First-principles data

crystal, symmetry, system, functional, remark, result, observed
MoSSe, "P-6m2, no. 187", -, PBE+D3(BJ), -, ρ 6.223 g/cc; avg. NN distance rNN 2.463 Å; unit cell dimension a 3.209 Å; cell parameter along the c axis 12.38 Å; average distance from the Mo site to its 6 nearest neighbors 2.463 Å, -
TiTaW, "Imma, no. 74", -, GGA-PBEsol, -, formation enthalpy 0.0 eV atom⁻¹, -
Rb2SnI6, Fm-3m, "+2.4% biaxial strain in the (001) plane, other dimensions held", HSE, -, calculated minimum direct band gap 1.032 eV, -
L12 NbCo3, "Pm-3m, no. 221", -, DFT-LDA, -, DOS near EF (about ±0.2 eV) 1.074 states/eV per atom; average vF 2.517 10⁵ m/s, -
C2GeSi, R3m, -, GGA-PBE, -, calculated band gap 1.5 eV, -
InGaAlAs3, "Imm2, no. 44", -, r²SCAN, doubtful: it includes the strain energy of another functional's geometry, formation enthalpy -0.5 eV atom⁻¹, -
ordered Sn0.75Ge0.25Se, -, two-dimensional (2D) nanosheet, PBE+SOC, doubtful, EA 3.3 eV, -
ScPb2BiS6, "Fm-3m, no. 225", -, GGA-PBEsol, -, formation enthalpy -0.3 eV atom⁻¹, -
In3Ga2AlSb6, "P3m1, no. 156", "ordering with P3m1 symmetry, 0% of pairs unlike", GGA-PBEsol, -, calculated band gap 0.0 eV, -
PbSiC2, "P3m1, no. 156", -3% biaxial (0001) strain at constant perpendicular cell length, HSE06@PBE, -, calculated minimum direct band gap 1.263 eV, -
HfZrMo2N4, "Cm, no. 8", -, GGA-PBE, doubtful: it includes the strain energy of another functional's geometry, formation enthalpy -1.0 eV atom⁻¹, -
antifluorite Mg2Ge, -, -, DFT-LDA, -, cell volume per atom 21 A^3/atom, -
CuPt-ordered Ga0.5Al0.5As, -, -, r²SCAN, without LO-TO splitting, ω_max(Γ) 364 cm^-1, -
ordered Mg0.5Zn0.5O, "R-3m, no. 166", -2.25% [0001] uniaxial strain, GGA-PBEsol, -, ΔE vs. the undeformed cell 4.165 meV atom⁻¹; uniaxial stress (tension positive) -6.080 GPa, -
rutile-type ZrO2, "P42/mnm, no. 136", +1.2% isotropic strain within the (100) plane, HSE06@PBE, -, calculated minimum direct band gap 5.485 eV, "unstrained ZrO2 (monoclinic, P21/c): smallest direct gap = 5.3 eV (electron energy loss spectroscopy)"
Na3V6N11, P4bm, -2% uniaxial strain along [100], r2SCAN+D3(BJ), -, electron effective mass m* 1.78 m_e, -